First-principles data

PET-MAD-S 1.6+D3(BJ) (machine-learned potential) run on Al3PAs2 (space group I-4m2) finished: average volume per atom = 21.8 A^3/atom
DFT-PBEsol run on PbInAg7Au (space group Pm) finished: E_f = 0.08 eV/atom
DFT-PBE run on Fe2PBi (space group P-6m2) finished: length of lattice vector c = 6.651 Å, density ρ = 9.260 g/cc, mean distance to the closest neighbouring atom = 2.419 Å
PBE+D3(BJ) run on SnSSe (space group P-3m1) finished: frequency of the lowest Γ-point optical mode (negative values denote imaginary frequencies) = 31.29 1/cm
DFT-HSE06 run on ordered Sc0.5Al0.5N (space group P4/mmm) finished: theoretical band gap = 1.82 eV
DFT-PBEsol run on ZrSc2Ba (space group P-6m2), lattice fixed to that of BaY2Zr (remark: doubtful) finished: average Fermi velocity = 1.948 10⁵ m/s
DFT-r2SCAN run on InS, isolated sheet finished: theoretical band gap = 2.40 eV
B3LYP run on WSSe (space group P-3m1), uniaxial strain ε = +0.75% along [11-20] finished: theoretical band gap = 1.71 eV; vs measured: WSSe (P3m1): optical gap 1.84 eV (film, 1 layer, photoluminescence band centre)
DFT-PBEsol run on PdMn (space group Pm-3m) (remark: not the ground state) finished: density of states within about 0.2 eV of the Fermi energy = 0.547 states/eV per atom, average Fermi velocity = 6.122 10⁵ m/s, DOS spin polarization near E_F = -41.75 %, largest local spin magnetic moment μ_spin = 3.885 μ_B; vs measured: PdMn (P4/mmm): ordered moment 4.4 μB (for Mn, neutron diffraction)
MACE-MPA-0 (machine-learned potential) run on Co9NbWTi (space group P4mm) finished: bulk modulus B = 222 GPa
DFT-PBEsol run on ordered ZrGe0.75Sn0.25 (space group P3m1) finished: average volume per atom = 21.3 A^3/atom
SevenNet-0 (machine-learned potential) run on ScInSi2O7 (space group C2/c) finished: average volume per atom = 12.1 A^3/atom